Computed values

When a nanosheet of HfSnSe4 is calculated with HSEsol (remark: doubtful: the gap is so narrow that the bands may be crossed or inverted), the calculated band gap is 0.13 eV.
We ran PBEsol on calcite-type GaBO3 and found that its cell volume per atom is 8.8 Å3/atom. In the lab, it shows a volume of 8.53 Å³/atom (100 K, diffraction).
We ran PBE on α-PbO2-type TiO2 and found that its cell volume per atom is 10.5 Å3/atom. Experiment gives TiO2 (P42/mnm) a volume of 10.40 Å³/atom (diffraction).
We ran PBE+D3(BJ) on rhombohedral ScSbSe2Te [#160] and found that its lattice parameter along the a axis is 3.979 Å, its lattice parameter c is 28.59 Å, its volumetric mass density is 5.748 g/cm3 and its nearest-neighbor distance averaged over all atoms is 2.790 Å.